Calculated properties

Compound, Space group, Method, Result, experiment
YNiAl, No. 189, vdW-DF-cx, volume 18 A^3/atom, -
CdI2-type titanium ditelluride, -, vdW-DF2, volume 32 A^3/atom, volume = 26.76 Å³/atom (diffraction)
Zr2Ag, No. 139, r2SCANh, formation energy from the elements -0.1 eV per atom, -
tetragonal potassium borohydride, -, revPBE, theoretical bandgap 6.3 eV, -